tetragonal Mn5SeTe4 (space group I-4m2, no. 119) by hybrid DFT (HSE06) (remark: not the ground state) → V/N 31.6 Å³ per atom
monoclinic RuTa2 (space group C2/m, no. 12), +2.4% uniaxial strain along [100] by optB88-vdW → near-Fermi-level density of states (DOS, window half-width ≈ 0.2 eV) 0.705 states/eV per atom
W2Co3NiSi6 (space group R3m) by DFT (r2SCAN) → V/N 13.4 Å³ per atom
monoclinic C18H8N4O2 (space group C2/m, no. 12), at 1 GPa by r²SCAN+D3(BJ) → a 10.18 Å, lattice parameter b 15.82 Å, c 3.613 Å, theoretical density 1.785 g cm⁻³, mean nearest-neighbor separation 1.200 Å; vs observed: C18H8N4O2 (C2/m): a = 10.591, b = 16.035, c = 3.802 Å (296 K, X-ray diffraction, on the paper's own axes)
rhombohedral Ce2SeH4 (space group R-3m, no. 166) by DFT (r2SCAN) → V/N 14.5 Å³ per atom
Pd2NiPtGe2 (space group P-4m2) by hybrid DFT (HSE06) → calculated energy gap 0.00 eV
orthorhombic Hf2CuBiN4 (space group Cmcm, no. 63) by DFT (r2SCAN) (remark: doubtful: it includes the strain energy of another functional's geometry) → ΔEf -0.84 eV atom⁻¹
SnPb2TeO4Br2 (space group Amm2), +2.4% biaxial strain in the (100) plane by DFT (PBEsol) → conduction-band effective mass 0.33 m_0
monoclinic C14H24N2NiO15P4 (space group C2/c, no. 15), +2% biaxial strain in the (001) plane by N12-SX → net magnetization 0.03 μ_B/atom
cubic Xe (space group Im-3m, no. 229) by GW (G0W0 from PBEsol) → calculated energy gap 9.45 eV; vs observed: Xe (Fm-3m): optical gap 8.37 eV (n=1 exciton in vacuum-ultraviolet absorption)
CuZnScSe3 (space group Cm) by DFT (r2SCAN) → theoretical density 4.780 g cm⁻³, mean nearest-neighbor separation 2.447 Å, a 7.088 Å, lattice parameter b 12.30 Å, c 7.022 Å, lattice angle β of the conventional cell 111.2 °
hexagonal VGe2 (space group P6222, no. 180) by HISS → calculated energy gap 0.00 eV